First-principles data

Calculations on 3R-CuGaO2 with SevenNet-0 (machine-learned potential) yield a cell volume per atom of 11.3 Å³ per atom. As measured, CuGaO2 (R-3m) has a volume of 11.32 Å³/atom (diffraction).
With r2SCAN meta-GGA, we obtain for RhIn2 (Fm-3m) a cell volume per atom of 21.1 Å³ per atom.